| crystal | space group | system | expt. | method | remark | result |
|---|---|---|---|---|---|---|
| CuAlGeSe4 | I-4, tetragonal | - | - | r2SCAN+rVV10 | - | V/N 22.9 Å³/atom |
| hatchite (TlAgPbAs2S5) | - | Pd replacing As | - | the study of a defect in HSE06 (with r2SCAN+rVV10's lattice and size correction) | - | E_C − E_D (HSE06) 1.93 eV; acceptor transition level of the defect above the valence band maximum (HSE06) 0.63 eV; ionisation energy of the defect's deepest level with respect to the nearer band edge (HSE06) 0.63 eV |
| Au3Zn | Pm-3m, cubic | (111) surface plane | - | RPBE | - | H adsorption energy (RPBE) 0.27 eV; RPBE adsorption energy of OH 0.65 eV; RPBE-calculated ΔE_ads(H) − ΔE_ads(OH) -0.38 eV |
| TlSc4S3 | P63/mmc | - | - | r²SCAN | - | relative area of the {0001} form in the equilibrium morphology 1.1 % |
| wurtzite InP | P63mc | - | InP (P63mc): band gap = 1.42 eV (nanostructure, 300 K, photoluminescence) | DD-r2SCANH with spin-orbit coupling | - | calculated E_gap 1.63 eV |
| MnAl3 | I4/mmm, tetragonal | (213) surface plane | - | r²SCAN | - | electron work function 4.25 eV |
| Nd2W3O12 | Pbcn, orthorhombic | - | - | r²SCAN | - | bulk modulus B 35 GPa |
| Ga3AlN4 | Cm | Ag on Ga's site | - | the study of a defect (r2SCAN, against HSE06's band edges, with one trapped carrier's self-interaction removed) | - | ΔH_f of the defect at E_F = E_VBM + E_g/2 in its most favorable growth limit 5.36 eV |
| Y5Ga2Bi2 | Cmce | - | - | r²SCAN | - | crystallographic density D_x 6.69 g/cc; energy relative to the most stable decomposition products -26 meV per atom; E_coh per atom 4.32 eV per atom; density of states at the Fermi level 0.25 per eV per atom |
| BiScO4 | P2/c, monoclinic | (101) surface plane | - | band alignment in G0W0 (on r2SCAN's bands) | about 1.3 eV more on a face of like energy | minimum band offset relative to Si (G0W0) -0.69 eV; electron barrier height Φ_e from silicon at the most stable surface calculated with G0W0 -0.69 eV |
| Ag2InGaSe4 | I-4, tetragonal | - | AgGa0.5In0.5Se2 (alloy, I-42d): band gap = 1.4 eV (optical transmission edge) | HSE06 | - | calculated minimum direct band gap 1.19 eV |
| La4Se2Cl3 | P-3m1 | - | - | r2SCAN+rVV10 | - | surface energy for the energetically favored orientation and termination 0.11 J/m^2; work function of the most stable termination of the lowest-energy surface 3.68 eV |
| AlS | R3m | - | - | r²SCAN | - | ΔH_f -1.02 eV per atom |
| Cu2HgSnS4 | I-42m | - | density = 5.56 g/cm³ (tetragonal, directly measured, not X-ray) | r2SCAN+rVV10 | - | crystallographic density D_x 5.67 g/cc; energy relative to the most stable decomposition products 10 meV per atom; E_coh per atom 3.48 eV per atom |
| B16Se15S | Cm, monoclinic | - | - | DD-RSH-CAM with spin-orbit coupling | - | calculated E_gap 2.98 eV |
| Sr8Rh16B16O | C2, monoclinic | treated as non-magnetic | - | r²SCAN | - | crystallographic density D_x 6.92 g/cc; E_coh per atom 5.64 eV per atom; density of states at the Fermi level 0.181 per eV per atom |
| Li6ZnGa2 | Cmcm, orthorhombic | - | - | r²SCAN | - | ΔH_f -0.26 eV per atom |
| TlTbTe2 | R-3m, rhombohedral | - | - | HSE06 | 4f levels left out | calculated minimum direct band gap 1.89 eV |
| BaUO4 | Pbcm, orthorhombic | - | - | r²SCAN | - | ε_∞ 4.39; wavenumber of the lowest optical phonon at the Γ point 56 cm^-1; wavenumber of the highest vibrational mode at the Brillouin zone center with TO–LO splitting 812 cm^-1 |
| Bi2(TeO3)3 | P21/c, monoclinic | - | - | HSEsol | - | calculated minimum direct band gap 4.06 eV; calculated energy gap including spin-orbit interaction 3.77 eV; crystallographic density D_x 6.73 g/cc; energy relative to the most stable decomposition products 46 meV per atom |
| MgCdSeS | Pca21, orthorhombic | - | - | r²SCAN | - | total magnetic moment per atom 0.00 μB/atom |
| TlAlI4 | P21/c, monoclinic | - | - | r2SCAN+rVV10 | - | total magnetic moment per atom 0.00 μB/atom |
| Zn2GeSiP4 | I-4 | Li on Zn's site | - | derived from HSE06 and from a hydrogen-like model (on r2SCAN's band mass) | - | energy separation between the dopant's acceptor level and the closer band edge 0.04 eV |
| rock salt InAs | - | - | InAs (F-43m): band gap = 0.35 eV (bulk) | HSE06 | - | calculated E_gap 0.00 eV |